First-principles data

| Compound | Space group | Theory | Atomic volume [Å^3/atom] | experiment |
|---|---|---|---|---|
| alpha-quartz-type GaAsO4 | P3121 | DFT (r2SCAN) | 13.8 | volume = 13.63 Å³/atom (293 K, diffraction) |
| Ruddlesden–Popper Ba3Zr2O7 | - | DFT (r2SCAN) | 16.1 | - |
| Cu2Al3 | P-3m1 | DFT (r2SCAN) | 14.5 | - |
| BiTe | P-3m1 | r2SCAN+rVV10 | 35.1 | volume = 33.89 Å³/atom (diffraction) |